Computed values

1. ordered AgAl0.25In0.75 [P-6m2]: PBE volume 20.4 Å³ per atom
2. cubic perovskite CaSnO3 [Pm-3m]: r2SCAN+D3(BJ) volume 12.9 Å³ per atom [experimental value: volume = 12.28 Å³/atom (diffraction)]
3. C1 Hf2 N4 Ta3 [Cm]: PET-OMat-S (machine-learned potential) volume 11.3 Å³ per atom
4. TeSe [C2]: rVV10 volume 31.0 Å³ per atom
5. bcc Fe: PET-OMat-S (machine-learned potential) volume 11.4 Å³ per atom [experimental value: volume = 11.73 Å³/atom (diffraction)]
6. Bi1 In1 S3 [Cm]: r2SCAN+D3(BJ) volume 24.4 Å³ per atom
7. InAlSb2 [P3m1]: r2SCAN volume 32.3 Å³ per atom
8. o-HfO2 [Pca21]: PET-MAD-S 1.6 (machine-learned potential) volume 11.1 Å³ per atom [experimental value: HfO2 (P21/c): volume = 11.53 Å³/atom (diffraction)]
9. Ni6SiSe2 [I4mm]: SevenNet-l3i5 (machine-learned potential) volume 13.1 Å³ per atom
10. Ge1 N4 Si1 Sn1 [P21/m]: PBE volume 13.3 Å³ per atom
11. Sc6 Te2 V1 [P-62m]: PET-MAD-S 1.6 (machine-learned potential) volume 22.6 Å³ per atom
12. Hg3Zn3Se3TeS2 [P31m]: PBE volume 26.6 Å³ per atom
13. Ge1 O4 Th1 [I41/amd]: MACE-MPA-0 (machine-learned potential) volume 14.6 Å³ per atom [experimental value: volume = 14.24 Å³/atom (diffraction)]
14. alpha-HfNBr: optB88-vdW volume 21.3 Å³ per atom [experimental value: volume = 21.12 Å³/atom (diffraction)]
15. SiGe [I-4m2]: PET-OMAD-S (machine-learned potential) volume 21.3 Å³ per atom
16. ordered In0.5Ga0.5N [Cm]: PET-MAD-S 1.6 (machine-learned potential) volume 13.4 Å³ per atom